DFT results

According to DFT-r2SCAN, La4Lu2O9 (No. 156) (remark: doubtful) has a direction-averaged hole mass mh (harmonic mean) of 6.181 m0.

According to DFT-HSE06, Mg6Ga3SiGe2 (C2) has a calculated energy gap of 0.0 eV.

At the WC level, Cu3AsS4 (No. 215) (+2% uniaxial deformation along [110]) shows a D(E) averaged from about 0.2 eV below to about 0.2 eV above EF of 0.360 states/eV per atom.

According to GFN1-xTB (tight binding), ordered Ge0.3Si0.7 (No. 160) has an incompressibility of 80 GPa.

At the DFT-PBEsol level, BaAl2Te4 (No. 66) shows a volume per atom of 34 A^3/atom. As measured, BaAl2Te4 (P4/nbm) has a volume of 34.77 Å³/atom (diffraction).

According to WC, HfSnO4 (No. 141) has a volume per atom of 13 A^3/atom.

According to rev-vdW-DF2, SrAl2Po4 (No. 97) has a direction-averaged hole mass mh (harmonic mean) of 0.204 m0.

According to DFT-PBEsol, BaCd2N2 (No. 164) (remark: doubtful: it relaxed to a cell whose proportions differ from the given one's by over 8%) has a volume per atom of 17 A^3/atom.

At the optB86b-vdW level, TaTi3CN3 (P3m1) (on the lattice of TaW3CN3) shows a D(E) averaged from about 0.2 eV below to about 0.2 eV above EF of 0.627 states/eV per atom, a spin polarization ratio near the Fermi energy of 23.49 % and a largest local magnetic moment (spin contribution) of 0.314 μB.

At the DFT-r2SCAN level, InGaAl2N4 (No. 8) shows a D_calc of 5.137 g/cm^3, a nearest-neighbor distance averaged over all atoms of 1.926 angstrom, a lattice parameter a of 11.91 angstrom, a b lattice parameter of 3.223 angstrom, a cell parameter along the c axis of 5.604 angstrom and a conventional-cell β of 117.8 deg.

At the mBEEF level, ScZnGaAl (No. 47) shows a volume per atom of 17 A^3/atom.

At the DFT-r2SCAN level, B3N2P (No. 119) ((110) plane strained biaxially by +1.5%) (remark: without LO-TO splitting) shows an ω_max(Γ) of 1027 1/cm.

According to DFT-PBEsol, Au2AsPO8 (No. 5) (remark: without LO-TO splitting) has an ω_max(Γ) of 1011 1/cm.

At the DFT-PBEsol level, TiCo2Al3 (No. 123) shows a lowest q = 0 optical phonon frequency ν_opt (minus sign if imaginary) of 156.4 1/cm, a ρab (phonon-limited, 300 K) of 13.14 μΩ·cm, a 300 K lattice-scattering resistivity along c of 16.50 μΩ·cm, an electron-phonon mass enhancement parameter λ of 0.176 and an electron mean free path (EMFP) at room temperature of 12.71 nm.

According to MS-PBEl, Si4C3Ge (P-43m) (+3% biaxial strain in the (001) plane) (remark: doubtful: the k-mesh, or the interpolation on it, may be too coarse) has a D(E) averaged from about 0.2 eV below to about 0.2 eV above EF of 0.123 states/eV per atom.

At the DFT (LDA) level, LaTlS2 (No. 160) shows a direction-averaged hole mass mh (harmonic mean) of 0.484 m0.

At the r2SCAN+D3(BJ) level, W2Ti2S7Se (P3m1) (+3% biaxial strain in the (0001) plane) shows a volume per atom of 20 A^3/atom.

At the DFT-r2SCAN level, BeCdSe2 (No. 8) (under 0.5 GPa pressure) shows a lattice parameter a of 13.03 angstrom, a b lattice parameter of 3.902 angstrom, a cell parameter along the c axis of 7.045 angstrom, a D_calc of 5.239 g/cm^3, a nearest-neighbor distance averaged over all atoms of 2.336 angstrom and a shortest Cd nearest-neighbour distance of 2.619 angstrom.

At the DFT-r2SCAN level, VNb5N3 (No. 8) shows a volume per atom of 13 A^3/atom.

At the vdW-DF-cx+U level, ordered Mg0.25Zn0.75S (No. 160) shows a volume per atom of 20 A^3/atom.

At the DFT (LDA) level, Pt2Rh3Au4 (No. 42) (remark: doubtful: it includes the strain energy of another functional's geometry) shows a mixing energy relative to Pt5Au4 and Rh5Au4 in the I4/mmm structure of 12.83 meV/atom.

According to DFT-PBEsol, NbTi2SiC4 (No. 156) has a volume per atom of 12 A^3/atom.

At the DFT-HSE06 level, Na2AcYS4 (No. 10) (under 4.5 GPa pressure) shows a lattice parameter a of 6.767 angstrom, a b lattice parameter of 4.075 angstrom, a cell parameter along the c axis of 7.093 angstrom, a D_calc of 4.440 g/cm^3, a nearest-neighbor distance averaged over all atoms of 2.787 angstrom and a shortest Y nearest-neighbour distance of 2.723 angstrom.

At the r2SCAN+D3(BJ) level, Zr3S3Se2Te (No. 156) shows a D(E) averaged from about 0.2 eV below to about 0.2 eV above EF of 0.192 states/eV per atom.